formula & symmetry & case & theory & result & lab value \\
\hline
TbLiSe2 & R-3m, rhombohedral & - & HLE16 & magnetic moment 1.5 μ_B/atom & - \\
AlCuTe2 & - & nanosheet & LDA & electron affinity 3.7 eV & - \\
Mn2YGe2 & I4/mmm, tetragonal & - & HSE06 & magnetic moment 1.5 μ_B/atom & - \\
NbRbCl6 & R-3m, rhombohedral & (11-20) surface, 14.4 Å slab & HSE12s & E_vac − E_VBM 8.5 eV & - \\
Ruddlesden–Popper Ti2Sr3O7 & - & Pb(Ti), 1 in every 4 substituted & LDA & calculated maximum bandgap in the neighbourhood of the Fermi energy 2.037 eV; calculated gap between the highest occupied and lowest unoccupied levels 2.037 eV & undoped Ti2Sr3O7 (I4/mmm): band gap = 3.14 eV (powder, UV-visible diffuse reflectance) \\
Al2PtRh & P4/mmm, tetragonal & - & rVV10 & near-Fermi-level density of states (DOS, window half-width ≈ 0.4 eV) 0.340 states/eV per atom & - \\
TiS & P-6m2, hexagonal & Al(Ti), 1 in every 18 substituted & rev-vdW-DF2 & near-Fermi-level density of states (DOS, window half-width ≈ 0.4 eV) 0.400 states/eV per atom & - \\
RuSr3C4 & C2/m, monoclinic & - & r2SCAN & average volume per atom 19 Å^3/atom & - \\